First-principles data

Crystal & Space group & experimental value & Theory & Cell volume per atom [Å³ per atom] \\
\hline
W15MoB16 & C2 & - & r2SCAN meta-GGA & 10.3 \\
Nd4Zr3TiO14 & R-3m & - & r2SCAN meta-GGA & 13.6 \\
Sc$_3$OsC$_4$ & Immm, No. 71 & volume 11.51 Å³/atom (293 K, diffraction) & DFT (PBEsol) & 11.3 \\
YCuSn$_2$ & P4/nmm, No. 129 & - & r2SCAN meta-GGA & 22.4 \\
BaSnO$_2$ & C2/c, No. 15 & - & r2SCAN meta-GGA & 19.2 \\
Ti$_2$Cu & I4/mmm, No. 139 & - & r2SCAN+rVV10 & 15.1 \\
Sc$_5$As$_2$Se & Pnma, No. 62 & - & r2SCAN+rVV10 & 19.4 \\
Zr$_5$Ge$_4$ & P4$_1$2$_1$2, No. 92 & - & r2SCAN meta-GGA & 19.3 \\
ordered Ga$_{0.25}$Al$_{0.75}$P & P$\bar{4}$3m, No. 215 & - & r2SCAN meta-GGA & 20.5 \\
beta-ZnMoO$_4$ & - & ZnMoO4 (P-1): volume 14.27 Å³/atom (diffraction) & r2SCANh & 10.8 \\
TaCo$_4$Ni$_{15}$ & P4/mmm, No. 123 & - & r2SCAN meta-GGA & 10.9 \\
Cs$_2$RbYBr$_6$ & Fm$\bar{3}$m, No. 225 & - & r2SCAN meta-GGA & 43.3 \\
V2Se3S & P-6m2 & - & r2SCAN+rVV10 & 19.8 \\
SrHf$_7$O$_{15}$ & P$\bar{1}$, No. 2 & - & r2SCAN meta-GGA & 12.0 \\
Hf2ZrO & Cc & - & r2SCAN+rVV10 & 17.3 \\
LiCaSb & F$\bar{4}$3m, No. 216 & - & r2SCAN+rVV10 & 24.4 \\